HSE run on double perovskite MoNiBa2O6 [#225] finished: calculated electronic band gap = 3.16 eV
r2SCAN+D3(BJ)-ATM run on ZnRh2Ge(110) slab [#225], thickness t = 10.6 Å finished: calculated electronic band gap = 0.00 eV
r²SCAN run on Co3Mn2Ge [#65] finished: calculated electronic band gap = 0.00 eV
HSE run on CsSnFBr2 [P21/m], (010) surface, 13.1 Å film (remark: doubtful: the cells may differ in a second way, such as a distortion that only some of them made, so their differences needn't come from the stated change) finished: calculated electronic band gap = 3.94 eV
r2SCAN+SOC run on HfTaC2 [P4/nmm], (001) surface, 9.0 Å film finished: calculated electronic band gap = 0.00 eV
HISS run on neptunium triiodide [#63] finished: calculated electronic band gap = 2.75 eV
GAM run on TiMnFeAl [F-43m], (110) surface, 6.2 Å film (remark: doubtful) finished: calculated electronic band gap = 0.00 eV
TM run on InGa2Sn [P4/nmm], (100) surface, 4.9 Å film finished: calculated electronic band gap = 0.00 eV
GGA-PBEsol run on V2HfP(110) slab [#63], thickness t = 12.6 Å finished: calculated electronic band gap = 0.00 eV
HSE run on BaPd2GaSb [P4/nmm], (100) surface, 6.9 Å film finished: calculated electronic band gap = 0.00 eV
r²SCAN run on Zn3YCa2(110) slab [#123], thickness t = 5.0 Å finished: calculated electronic band gap = 0.00 eV
GGA-PBEsol run on ordered CdSe0.2Te0.8(100) slab [#119], thickness t = 4.5 Å finished: calculated electronic band gap = 1.72 eV [experiment: bulk CdSe0.2Te0.8 (alloy, F-43m): band gap = 1.43 eV (photoluminescence)]
AM05 run on Bi3GaAl2Cd3Te3 [#8] finished: calculated electronic band gap = 0.00 eV
DFT-LDA run on TlSbF6 [C2/m] finished: calculated electronic band gap = 4.06 eV
HSE run on ZrAlNb2C3 [Cm] finished: calculated electronic band gap = 0.00 eV
HSE run on SnZnCa [#62] finished: calculated electronic band gap = 0.00 eV
HISS+SOC run on Al3Ni2Ta(110) slab [#123], thickness t = 4.0 Å finished: calculated electronic band gap = 0.00 eV
r2SCAN+D3(BJ) run on 3R-Lu2CCl2, isolated sheet, layer count 1 finished: calculated electronic band gap = 1.23 eV
r²SCAN run on FeRbO6I [#149] finished: calculated electronic band gap = 0.93 eV
mTASK run on SnBa2SiS6 [#5] finished: calculated electronic band gap = 3.28 eV
DFT-LDA run on Heusler GaCo2Fe finished: calculated electronic band gap = 0.00 eV [experiment: band gap = 0 eV (metallic, no gap)]
vdW-DF2 run on Cu5Pd4 [#139] finished: calculated electronic band gap = 0.00 eV
DFT-LDA run on cubic indium germanate finished: calculated electronic band gap = 1.39 eV [experiment: In2Ge2O7 (C2/m): band gap = 4.43 eV]
GGA-PBEsol run on Co2Fe4Ti7 [#12] finished: calculated electronic band gap = 0.00 eV
HSE06+D3 run on ordered CdI1.5Br0.5 [#6] finished: calculated electronic band gap = 3.36 eV
DFT-LDA run on Co2IrHf2, thin (100)-oriented layer, around 10 Å in thickness, indices relative to the ordered structure's axes, outermost Co exchanged for Ru finished: calculated electronic band gap = 0.00 eV
HSE run on CuRh8(100) slab [#139], thickness t = 8.0 Å finished: calculated electronic band gap = 0.00 eV
HSEsol run on PtSbSe(010) slab [#31], thickness t = 10.3 Å finished: calculated electronic band gap = 0.00 eV
r²SCAN run on Sn4PdIr2 [#166] finished: calculated electronic band gap = 0.00 eV
r²SCAN run on In3CuLa(100) slab [#107], thickness t = 9.0 Å finished: calculated electronic band gap = 0.00 eV
HSE run on MgScGaSe4 [P222] finished: calculated electronic band gap = 2.15 eV
r²SCAN run on CoIrGe2Si2 [#12] finished: calculated electronic band gap = 0.00 eV